Simulation summary

Al1 In2 O6 Sc1 in No. 146 by DFT (PBEsol) => hole eff. mass (directional harmonic avg.) 1.553 m_0, G_VRH 77.28 GPa, Young's modulus (Voigt–Reuss–Hill average) 203.4 GPa, elastic tensor component C11 321.0 GPa, elastic tensor component C12 164.4 GPa, elastic tensor component C13 116.7 GPa
In3 P2 Sb1 in No. 156 by PET-MAD-S 1.6 (machine-learned potential) (remark: without LO-TO splitting) => highest phonon wavenumber at q = 0 (without LO–TO splitting) 320 1/cm; vs lab value: In3 P2 Sb1 (alloy, F-43m): highest zone-centre phonon 295 cm⁻¹ (film, room-temperature Raman scattering)
O4 Ru1 W1 in No. 113, (1 0 0) facet, 7.1 Å film by r2SCAN meta-GGA => ionization potential (IP) 5.86 eV
BiSbSeTe2 in R3m, sheet, 1 layer by HSE06@PBE => calculated electronic band gap 1.12 eV
clausthalite (lead selenide), neutral H interstitial, 32-atom cell by DFT (PBEsol) => displacement d_max of the most displaced host atom 0.304 Å
ordered Sn0.125Ge0.875 in No. 215, neutral Sn vacancy defect, 32-atom cell by DFT (PBE) => average outward displacement of the defect's nearest neighbors -0.424 Å, displacement d_max of the most displaced host atom 0.424 Å
Nb in Im-3m, (110) surface, 18.5 Å film by WC => D(E) averaged from about 0.2 eV below to about 0.2 eV above EF 1.346 states/eV per atom
Cd1 Sb2 Sn1 in No. 160, (11-20) facet, 4.7 Å film by DFT (PBEsol) => E_vac − E_CBM 4.12 eV
Cr5 W2 in No. 12, (1 1 0) facet, 4.0 Å film by r2SCAN meta-GGA (remark: doubtful) => D(E) averaged from about 0.2 eV below to about 0.2 eV above EF 1.024 states/eV per atom
Ge5 Hf1 N8 in No. 6, C-on-N substitution (site 1 of 8), 1 in 16 by DFT (PBE) => lattice parameter a 8.249 Å, lattice parameter b 3.161 Å, c lattice constant 8.319 Å, mean dopant-site bond length (CN = 3) 1.925 Å, atomic volume change ΔΩ/Ω0 1.234 %
Pt2 Si2 Y1 in No. 129, (1 0 0) facet, 8.4 Å film by DFT (PBEsol) => E_vac − EF 4.38 eV
ordered MoS0.75Se0.75Te0.5 in No. 6, neutral Te vacancy defect (site 1 of 2), 24-atom cell, from the pure elements by TPSS (remark: doubtful: it includes the strain energy of another functional's geometry) => ΔEf 1.90 eV